DFT results

Calculations on HfTi2Cr2N5 (R3m) (+2.4% biaxial strain in the (0001) plane) with PET-OMat-S (machine-learned potential) yield an E(ε) − E(0) of 16.01 meV atom⁻¹ and an average in-plane stress (σ_xx + σ_yy)/2 (tensile > 0) of 10.51 GPa. Calculations on Bi3AsTe6 (R3m, #160) with rev-vdW-DF2 yield a ΔE_f of -0.16 eV atom⁻¹. Calculations on WTeO6 (P6/mmm, #191) with DFT (r2SCAN) yield a mean atomic volume of 14.6 Å3/atom. Calculations on inverse Heusler Fe2CoGe (+2% biaxial strain in (110), no Poisson relaxation) with DFT-PBEsol yield a total magnetic moment per atom of 1.27 μ_B/atom. Experiment gives unstrained Fe2CoGe (F-43m) a saturation moment per atom of 1.35 μB (polycrystal, 5 K, SQUID magnetometry at 5 T). Calculations on YGG (Y3Ga5O12) with DFT-PBEsol yield a mean atomic volume of 11.5 Å3/atom. Experiment gives it a volume of 11.55 Å³/atom (diffraction). With DFT (r2SCAN), we obtain for In4Al2Sb3As3 (P-4m2, #115) (-2.4% (001) biaxial strain) (remark: doubtful) an extinction coefficient κ (λ = 589 nm) of 0.658. With r2SCAN+D3(BJ), we obtain for La2PbI2 (R-3m, #166) (+1% (001) biaxial strain) an optical absorption threshold at 10 per micron of 0.828 eV, a R at 589 nm of 24.69 %, an index of refraction n for 589 nm light of 2.595, an extinction coefficient κ (λ = 589 nm) of 0.927, an index of refraction n for 193 nm light of 1.572 and an extinction coefficient κ (λ = 193 nm) of 1.764. Calculations on Cs2UO4 (I4/mmm) with DFT-PBEsol (remark: without LO-TO splitting) yield a highest-frequency Γ mode without LO–TO splitting of 661 cm-1. With PET-OMat-S (machine-learned potential), we obtain for MgZnC2N4 (R-3m, #166) a bulk modulus K of 95 GPa. Calculations on Co4PdCu (P-6) (on the lattice of Co4NiCu) with DFT (r2SCAN) yield a DOS near E_F (about ±0.2 eV) of 0.658 states/eV per atom, a spin polarization near the Fermi level of -60.76 %, a largest on-site spin moment of 1.938 μ_B and an atomic orbital magnetic moment (most magnetic element) of 0.074 μ_B. With DFT (LDA), we obtain for TiCo4Pt (F-43m, #216) a bulk modulus K of 232 GPa. Calculations on Y6OsO12 (R-3, #148) with optPBE-vdW yield a total magnetic moment per atom of 0.11 μ_B/atom. With hybrid DFT (HSE06), we obtain for BScN2 (P-3m1, #164) an electron band mass of 0.94 mₑ. With PET-OMat-S (machine-learned potential), we obtain for Y2PdMn3Ga4 (P-4m2, #115) a ΔE_f of -0.33 eV atom⁻¹. With DFT-PBEsol, we obtain for Lu3PdNi2 (P4/mmm) (-2% biaxial strain in the (100) plane) a mean atomic volume of 17.6 Å3/atom. Calculations on CaSnS2 (P4/nmm, #129) (starting structure Pmn2_1) with hybrid DFT (HSE06) yield a calculated smallest valence-to-conduction band gap at the same k-point of 0.914 eV and an E − E(P21/m) of -0.01 meV atom⁻¹. Calculations on ZrTiSe2H2Br2 (R3m, #160) with TASK yield a calculated smallest valence-to-conduction band gap at the same k-point of 1.649 eV. Calculations on ZrNbInC (P-3m1, #164) with DFT-PBEsol yield a ΔE_f of -0.64 eV atom⁻¹. With CHGNet 0.3.0 (machine-learned potential), we obtain for UAu2Sn (R-3m, #166) (under uniaxial strain of +2.25% in the [1-100] direction, other dimensions fixed) an E(ε) − E(0) of 2.458 meV atom⁻¹ and a uniaxial stress (tension positive) of 1.531 GPa. With TM, we obtain for body-centered tetragonal In (under uniaxial strain of +3% in the [001] direction, other dimensions fixed) a DOS near E_F (about ±0.2 eV) of 0.417 states/eV per atom and a ⟨v_F⟩ of 16.00 10⁵ m/s. Calculations on IrAlO4 (I4_1md, #109) (under uniaxial strain of +2% in the [110] direction, other dimensions fixed) with DFT (r2SCAN) yield a DOS near E_F (about ±0.4 eV) of 0.321 states/eV per atom, an E(ε) − E(0) of 3.831 meV atom⁻¹ and a uniaxial stress (tension positive) of 6.680 GPa. With DFT (r2SCAN), we obtain for Co6NiSn2Si2 (P3m1) a calculated electronic band gap of 0.00 eV. Calculations on LiCa2AgCl6 (R3, #146) (P = 2 GPa) with DFT (LDA) yield a median optical excitation energy of 8.678 eV. Calculations on SrY2S3 (P-3m1, #164) (ordering with P-3m1 symmetry, 33% of pairs unlike) with HSEsol yield a calculated electronic band gap of 0.00 eV.